Calculated properties

Calculations on TaNbVN3 (#156) with PET-OMat-S (machine-learned potential) yield a K_0 of 319 GPa.
With MACE-MPA-0 (machine-learned potential), we obtain for TaC (#194) (started as NiAs type) a Hill shear modulus of 162.2 GPa, a Young's modulus (Voigt–Reuss–Hill average) of 422.0 GPa and a ΔE relative to the B1 phase of 289.6 meV atom⁻¹. As measured, TaC (B1, Fm-3m) has a shear modulus of 220 GPa (300 K). As measured, TaC (Fm-3m) has a Young's modulus of 560 GPa.
Calculations on Ti5Se4 (I4/m) with r2SCAN+D3(BJ)-ATM yield an electronic density of states near the Fermi level (within about 0.2 eV) of 0.703 states/eV per atom.
Calculations on PbSi5 (#156) with DFT (PBE) yield an elastic stiffness c33 of 136.2 GPa, an elastic stiffness c44 of 36.55 GPa, a Poisson's ratio from the Hill-averaged bulk and shear moduli of 0.260, a polycrystalline longitudinal elastic wave velocity v_l of 5.311 km s⁻¹, a transverse acoustic velocity v_T in polycrystalline form of 3.023 km s⁻¹ and a Θ_D (elastic) of 350.0 K.
With GFN1-xTB (tight binding), we obtain for InAl2P2As (#156) a Hill shear modulus of 24.92 GPa, a Young's modulus (Voigt–Reuss–Hill average) of 66.39 GPa, an elastic stiffness c11 of 101.2 GPa, an elastic stiffness c12 of 49.60 GPa, an elastic stiffness c13 of 41.87 GPa and an elastic stiffness c33 of 123.9 GPa.
With DFT (PBEsol), we obtain for TiWO5 (#31) a heat of formation of -2.52 eV per atom.
Calculations on MgZnO2 (#166) with GW (G0W0 from PBE) yield a computed minimum vertical band gap of 5.292 eV. When MgZnO2 (alloy, P63mc) is measured, the band gap is 4.5 eV (film).
With r2SCAN meta-GGA, we obtain for LiAgNi2F6 (#63) a net magnetic moment μ of 0.00 μB per atom.
With PET-OMAD-S (machine-learned potential), we obtain for CdZnTe2 (#156) (+3% biaxial strain in the (0001) plane) a ΔE vs. the undeformed cell of 12.89 meV atom⁻¹ and an avg. in-plane stress (+ = tension) of 2.154 GPa.
With r2SCAN meta-GGA, we obtain for CsKCdSe2 (#115) an average volume per atom of 35.6 Å3/atom.
Calculations on cristobalite-type GeO2 (#92) with DFT (PBEsol) yield a D_calc of 3.898 g/cm^3, an avg. NN distance r_NN of 1.754 angstrom, a lattice parameter along the a axis of 4.980 angstrom and an average distance from the Ge site to its 4 nearest neighbors of 1.756 angstrom. Measurements on it find a = 4.99, c = 7.06 Å (α-cristobalite type). Measurements on GeO2 (phase not stated) find a density of 4.228 g/cm³ (given as specific gravity).
Calculations on GaAlPAs (#160) (+0.5% biaxial strain in the (11-20) plane) with DFT (PBEsol) (remark: doubtful) yield a mean clamped-ion dielectric constant of 10.57 and a directionally averaged long-wavelength refractive index of 3.252.
With DFT (PBEsol), we obtain for In6P4SbAs (#8) a heat of formation of -0.17 eV per atom.
With PBE0@PBE, we obtain for Ba3Sn2 (#96) (-0.5% uniaxial strain along [001]) (remark: doubtful: the k-points may have missed a band edge, or a crossing of bands) a computed bandgap of 1.45 eV.
With MACE-MPA-0 (machine-learned potential), we obtain for Hg3S2Se (#156) a heat of formation of -0.16 eV per atom.
With r2SCAN meta-GGA, we obtain for C40 TaGe2 a lattice parameter along the a axis of 4.972 angstrom, a c-axis lattice parameter of 6.741 angstrom, a D_calc of 11.26 g/cm^3, an avg. NN distance r_NN of 2.659 angstrom, a shortest Ta–neighbor distance in the first coordination shell of 2.673 angstrom and a longest Ta bond length in the first coordination shell of 2.897 angstrom. When it is measured, a = 4.958, c = 6.751 Å (CrSi2 type) and the density is 11.28 g/cm³ (CrSi2 type, pycnometric).
With DFT-LDA, we obtain for CoCuAl6 (#187) a D_calc of 4.175 g/cm^3, an avg. NN distance r_NN of 2.415 angstrom, a lattice parameter along the a axis of 4.187 angstrom, a c-axis lattice parameter of 7.449 angstrom and an average distance from the Co site to its 11 nearest neighbors of 2.581 angstrom.
With RPBE, we obtain for CdZnIn4O8 (#216) an electron effective mass m* of 0.15 m_0.
With DFT (PBEsol), we obtain for Ge2Au2Te5 (#164) (P-3m1 order with 0% unlike pairs) an electronic density of states near the Fermi level (within about 0.4 eV) of 0.464 states/eV per atom and an energy measured from that of the P-3m1 ordering with an unlike-pair fraction of 29% of 2.774 meV atom⁻¹.
With GW (G0W0 from PBEsol), we obtain for Pb2In2Se5 (P-3m1) (on the lattice of Pb2Bi2Se5) a computed minimum vertical band gap of 0.614 eV.
With PBE0@PBE, we obtain for Ta2O5 (#25) (+1.6% uniaxial strain along [010]) a computed minimum vertical band gap of 5.049 eV. Experimentally, unstrained Ta2O5 (Amm2) has a band gap of 4.0 eV (powder, diffuse reflectance).
Calculations on Pb2ZrTiO6 (#123) with AM05 (remark: without LO-TO splitting) yield an ω_max(Γ) of 735 cm-1.
With DFT (PBE), we obtain for VTiTaC3 (#107) (+1.6% biaxial strain in the (001) plane) an average volume per atom of 10.4 Å3/atom.
With DFT (PBE), we obtain for V2O5 (#8) an electron effective mass m* of 5.13 m_0.
With DFT-LDA, we obtain for InGaNSb (#25) a heat of formation of -0.02 eV per atom.
Calculations on PdZn (#166) with DFT-LDA yield a D_calc of 10.35 g/cm^3, an avg. NN distance r_NN of 2.572 angstrom, a lattice parameter along the a axis of 2.831 angstrom, a c-axis lattice parameter of 11.92 angstrom and an average distance from the Pd site to its 12 nearest neighbors of 2.702 angstrom.
With r2SCAN meta-GGA, we obtain for HCoSe2 (Cmcm) a lattice parameter along the a axis of 3.564 angstrom, a lattice parameter b of 15.51 angstrom, a c-axis lattice parameter of 4.756 angstrom, a D_calc of 5.507 g/cm^3, an avg. NN distance r_NN of 2.059 angstrom and a shortest H–neighbor distance in the first coordination shell of 1.750 angstrom.
With PBE+D3(BJ), we obtain for AlBN2 (#187) (remark: doubtful) a c-axis lattice parameter of 6.767 angstrom.
Calculations on 1T-TiTe2 (at 2 GPa) with optB88-vdW yield an electronic density of states near the Fermi level (within about 0.2 eV) of 0.459 states/eV per atom and a Fermi velocity averaged over the Fermi surface of 4.768 10⁵ m/s.
Calculations on Sr2HfFeO6 (Fm-3m) (+0.8% biaxial strain in the (001) plane) with SevenNet-0 (machine-learned potential) yield a ΔE vs. the undeformed cell of -0.454 meV atom⁻¹ and an avg. in-plane stress (+ = tension) of 0.057 GPa.
Calculations on WSe3 (#113) (+1.6% biaxial strain in the (001) plane) with PBE+D3(BJ) yield an ε_zz (z normal to the (001) plane) of -0.594 %.
With r2SCAN meta-GGA, we obtain for BaSrHfPbO6 (Pmm2) (remark: doubtful) a heat of formation of -2.75 eV per atom.